SCAN gives AlB2-type ZrB₂ a C33 of 436 GPa, a C44 of 257 GPa and a C66 of 262 GPa. Experimentally, ZrB2 (P6/mmm) has a C33 of 436 GPa (single crystal, 300 K, rectangular parallelepiped resonance), a C44 of 247.5 GPa (single crystal, 300 K) and a C66 of 255.4 GPa (single crystal, 300 K, rectangular parallelepiped resonance). rev-vdW-DF2 gives InP a C33 of 88.1 GPa, a C44 of 40.9 GPa and a C66 of 40.9 GPa. Experiment gives it a C44 of 46 GPa (cubic ZnS structure).